DFT results

At the hybrid DFT (HSE06) level, S8 Sn3 Ti1 in R-3m ([11-20] axis strained uniaxially by +1%) shows a calculated band gap of 1.3 eV.
According to DFT (PBEsol), C1 Hf3 N3 Zr1 in Pm ([100] axis strained uniaxially by +2.4%) has an atomic volume of 12 Å³/atom.
According to rSCAN, Pt1 Sn4 in Ccce (+1.5% (001) biaxial strain) has an atomic volume of 24 Å³/atom. Experiment gives unstrained Pt1 Sn4 (Ccce) a volume of 23.39 Å³/atom (diffraction).
At the MACE-MPA-0 (machine-learned potential) level, NiSb in Fm-3m shows an atomic volume of 18 Å³/atom. As measured, NiSb (P63/mmc) has a volume of 17.28 Å³/atom (diffraction).